[DFT-LDA] Cd2TlLiF4Cl2 (space group I4mm), at 1 GPa: volume per atom = 18.5 Å³/atom
[DFT-LDA] TiP2O6F2 (space group P-3): volume per atom = 11.9 Å³/atom
[HSE06 hybrid DFT] Ba2Cu2ZnO2Se2 (space group I4/mmm): volume per atom = 18.5 Å³/atom
[DFT (PBEsol)] RbMgTeI (space group P3m1): volume per atom = 39.4 Å³/atom
[SCAN+rVV10] Ga2MgSe3Te (space group P1): volume per atom = 26.8 Å³/atom
[DFT-LDA] MgCd3S4 (space group C2/m): volume per atom = 19.0 Å³/atom
[DFT (PBEsol)] Rb2ZnCl4 (rubidium zinc chloride) (space group I4/mmm): volume per atom = 27.7 Å³/atom; vs measured: Rb2ZnCl4 (Pnma): volume 29.95 Å³/atom (diffraction)
[SOGGA] CdVO3 (space group Cmcm): volume per atom = 16.0 Å³/atom; vs measured: CdVO3 (Pnma): volume 13.39 Å³/atom (diffraction)
[HSE06 hybrid DFT] AlCu2Si2 (space group P-3m1): volume per atom = 14.8 Å³/atom
[PET-OMat-S (machine-learned potential)] TiBa2GeO6 (space group Fm-3m): volume per atom = 12.8 Å³/atom
[r2SCAN meta-GGA] ZrSi2 (zirconium disilicide) (space group Cmmm): volume per atom = 17.0 Å³/atom; vs measured: ZrSi2 (Cmcm): volume 16.71 Å³/atom (diffraction)
[HSE06 hybrid DFT] SrIn2 (space group Imma): volume per atom = 30.0 Å³/atom
[DFT (PBEsol)] GaInAl2 (space group P4/mmm): volume per atom = 18.9 Å³/atom
[r2SCAN+D3(BJ)-ATM+SOC] Cu3GaS4 (space group I-42m): volume per atom = 17.7 Å³/atom
[N12] MoTi3Ge2 (space group P2/m): volume per atom = 15.0 Å³/atom
[mBEEF] ZrSi3C4 (space group R3m): volume per atom = 11.7 Å³/atom
[r2SCAN meta-GGA] AlPd2Ta (space group P4/mmm), +1% biaxial strain in the (001) plane: volume per atom = 15.2 Å³/atom
[DFT-LDA] Sn3CuBa (space group I4mm): volume per atom = 25.5 Å³/atom
[r2SCAN+SOC] Ti6Zr3CN2 (space group C2/m), +0.8% biaxial strain in the (001) plane: volume per atom = 15.6 Å³/atom
[mBEEF] Li2KSb (space group R-3m): volume per atom = 27.5 Å³/atom
[vdW-DF] Ruddlesden-Popper Ba2ZrO4 (space group I4/mmm), +2% uniaxial strain along [100]: volume per atom = 18.1 Å³/atom; vs measured: unstrained Ba2ZrO4 (I4/mmm): volume 17.16 Å³/atom (diffraction)
[PET-MAD-S 1.6 (machine-learned potential)] AuRb2Br3Cl (space group Amm2): volume per atom = 36.2 Å³/atom
[DFT (PBEsol)] CdAg2SiSe3Te (space group Cm), +3% biaxial strain in the (100) plane: volume per atom = 27.1 Å³/atom
[DFT-LDA] RuYKH6 (space group F-43m): volume per atom = 10.1 Å³/atom